C15 CaPd₂ (Fd3̄m, #227)
functional: PET-OMat-S (machine-learned potential)
formation energy: -0.7 eV atom⁻¹

NiAs-type PtBi
functional: r2SCAN
volume: 23 Å3/atom
measured: volume 22.13 Å³/atom (diffraction)

antifluorite Na₂Te, 2 GPa
functional: r²SCAN+D3(BJ)
volume: 28 Å3/atom
measured: Na2Te (Fm-3m) at ambient pressure: volume 32.60 Å³/atom (diffraction)

CuBr (P6₃mc, #186), keeping the CuCl lattice
functional: PBE+D3(BJ)
electron effective mass m*: 0.14 m0
measured: unstrained CuBr (F-43m): electron mass 0.21 m_e (quoted handbook value)

NaNCO (R3m, #160)
functional: LDA
orientationally averaged effective hole mass (harmonic average): 2.101 m0

Ru₂MoNi (P6̄m2, #187)
functional: PBEsol
remark: without LO-TO splitting
ω_max(Γ): 249 cm⁻¹

GeO2 (Cc)
functional: PBE
remark: doubtful: it includes the strain energy of another functional's geometry
formation energy: -1.5 eV atom⁻¹
measured: GeO2 (phase not stated): formation enthalpy -538 kJ/mol, or -1.86 eV/atom (298 K)

fluorite-type PbF₂
functional: PBEsol
volume: 17 Å3/atom
measured: volume 17.46 Å³/atom (diffraction)